Compound; Space group; Theory; Volume [Å³/atom]; lab value
K2Ce(PO4)2; I41/amd; optB86b-vdW; 16; volume 15.86 Å³/atom (diffraction)
enargite-type Cu3PS4; -; LAK; 18; volume 17.52 Å³/atom (diffraction)
thenardite-type Ag2SO4; -; r2SCANh; 14; volume 13.40 Å³/atom (diffraction)
PrLuSe3; Cmcm; SCAN; 26; volume 25.67 Å³/atom (193 K, diffraction)